Benchmark for C4H6CdClN3O3S (P-1)

Volume
- calculated, r2SCAN+rVV10: 10.54 Å³/atom
- measured: 10.72 Å³/atom (100 K, diffraction)